Computed values

SnPbGe3Si3 in Pm (-1.6% biaxial strain in the (001) plane) was studied in GFN1-xTB (tight binding) (remark: without LO-TO splitting), where its highest-frequency Γ mode without LO–TO splitting equals 340 cm^-1.
Within BEEF-vdW, Ni2AuCd in P4/mmm (remark: without LO-TO splitting) is found to have a highest-frequency Γ mode without LO–TO splitting of 206 cm^-1.
Within rVV10, alpha-HgS (+0.75% shear strain between [0001] and [1-100]) (remark: without LO-TO splitting) is found to have a highest-frequency Γ mode without LO–TO splitting of 310 cm^-1. Experimentally, unstrained HgS (cinnabar, P3121) has a highest zone-centre phonon of 347.6 cm⁻¹ (powder, Raman spectroscopy).
Within Stillinger-Weber (force field), Cd5SSeTe3 in R3m (-1.6% uniaxial strain along [0001]) (remark: without LO-TO splitting) is found to have a highest-frequency Γ mode without LO–TO splitting of 338 cm^-1.